crystal; space group; system; theory; result; experiment
O5 Ti1 W1; Pmn2₁; biaxially strained by +1% in the (010) plane; DFT-PBEsol; calculated band gap 0.74 eV; -
AuBr; P42/ncm; -1.5% uniaxial strain along [100]; PBE+D3(BJ); "lattice constant c 12.40 Å; density 8.439 g/cm³; mean distance to the nearest neighbour 2.487 Å; shortest distance from Br to its first shell of neighbours 2.487 Å; longest distance from Br to its first shell of neighbours 2.487 Å; mean transverse strain 0.626 %"; "unstrained AuBr (P42/ncm): a = 4.296, c = 12.146 Å (diffraction); unstrained AuBr (phase not stated): density = 7.9 g/cm³"
ordered Mg₀.₅Zn₀.₅; P-6m2; biaxially strained by +0.75% in the (0001) plane; PET-MAD-S 1.6 (machine-learned potential); volume 18.2 Å³ per atom; -
WMoS2Se2; P-6m2; -; GFN1-xTB (tight binding); lowest optical phonon at the zone centre (negative if imaginary) 20.20 cm⁻¹; -
orthorhombic BaTiO₃; -; biaxially strained by -0.8% in the (001) plane; DFT-PBE; "energy relative to the unstrained cell 1.669 meV/atom; mean in-plane stress, positive in tension -2.519 GPa"; -
SnHf3O8; Immm; on the lattice of SnGe3O8; HSE06@PBE; calculated smallest direct gap 5.656 eV; -
Cs2PtH6; Fm-3m; -; DFT-PBEsol; static permittivity 5.8; -
Pt2Si; I4/mmm; +0.5% biaxial strain in the (001) plane; PBEsol+SOC; calculated band gap 0.00 eV; -